At the GW (G0W0 from r²SCAN) level, MgZnO<sub>2</sub> in R3m (under biaxial strain of +2.4% in the (10-10) plane) shows a computed smallest direct gap of 3.497 eV. In experiments on MgZnO2 (alloy, P63mc), the band gap is 4.5 eV (film).
According to HSE, Mg<sub>2</sub>CdZn<sub>3</sub>Te<sub>6</sub> in P3m1 (under biaxial strain of +0.8% in the (0001) plane) has a computed smallest direct gap of 2.049 eV.
At the HSE level, CdPbS<sub>2</sub> in R3m shows a computed smallest direct gap of 2.064 eV.
According to DFT-LDA, Ba<sub>2</sub>TeI<sub>2</sub> in R-3m has a computed smallest direct gap of 2.792 eV.